DFT results

Within r²SCAN+rVV10, I8 Mn3 Na1 [#166] is found to have a formation energy per atom of -0.82 eV/atom.
Within r2SCAN, Cu4 Si4 Tm3 [#71] is found to have a formation energy per atom of -0.69 eV/atom.
Within r2SCAN, Al1 Cd1 S1 Sb1 [#160] is found to have a formation energy per atom of -0.58 eV/atom.
Within r2SCAN, RbOs2O6 [Fd-3m] is found to have a formation energy per atom of -1.34 eV/atom.
Within r2SCAN, La1 Mg2 P3 Zn1 [#194] is found to have a formation energy per atom of -1.00 eV/atom.
Within HSE06, Ba2 In1 Se5 Y1 [#36] is found to have a formation energy per atom of -1.85 eV/atom.
Ge1 O8 Ti3 [#65] was studied in r2SCAN, where its formation energy per atom equals -2.92 eV/atom.
Within PBEsol, Ca2Rh3Au [R-3m] is found to have a formation energy per atom of -0.46 eV/atom.
Within r²SCAN+rVV10, Cu2 K2 S4 Th1 [#12] is found to have a formation energy per atom of -1.43 eV/atom.
Within r2SCAN, Ca3 Mn1 N3 [#63] is found to have a formation energy per atom of -1.04 eV/atom.
Fe5(PO4)4 [P-1] was studied in r²SCAN+U, where its formation energy per atom equals -2.17 eV/atom.
O1 Sc2 [#227] was studied in r2SCAN, where its formation energy per atom equals -2.06 eV/atom.
Within r2SCAN, SrCaPb [Pnma] is found to have a formation energy per atom of -0.76 eV/atom.
Within r2SCAN, Ir1 O4 Sc1 [#13] is found to have a formation energy per atom of -2.01 eV/atom.
Within r2SCAN, Be1 Te2 Zn1 [#122] is found to have a formation energy per atom of -0.51 eV/atom.
In3 P1 S3 [#8] was studied in r²SCAN+rVV10, where its formation energy per atom equals -0.59 eV/atom.
In2 Ir1 La1 [#63] was studied in r2SCAN, where its formation energy per atom equals -0.70 eV/atom.
Within r²SCAN+rVV10, In3 Te4 [#166] is found to have a formation energy per atom of -0.40 eV/atom.
Within LDA, MnP-type chromium(III) phosphide is found to have a formation energy per atom of -0.68 eV/atom. Experimentally, CrP (Pnma) has a formation enthalpy of -124.2 kJ/mol (298.15 K, chemical vapour transport equilibria).
Within r²SCAN+rVV10, Al2 Cu1 Se4 [#121] is found to have a formation energy per atom of -0.74 eV/atom.
Within r2SCAN, Au4 Cd1 [#87] is found to have a formation energy per atom of -0.12 eV/atom.
Ga1 Li1 Se3 Zn1 [#8] was studied in r²SCAN+rVV10, where its formation energy per atom equals -0.95 eV/atom.
Cd2 Mg1 S1 Se2 [#36] was studied in HSE06, where its formation energy per atom equals -1.00 eV/atom.
Within r2SCAN, Ge4 Mn1 Rh1 [#140] is found to have a formation energy per atom of -0.12 eV/atom.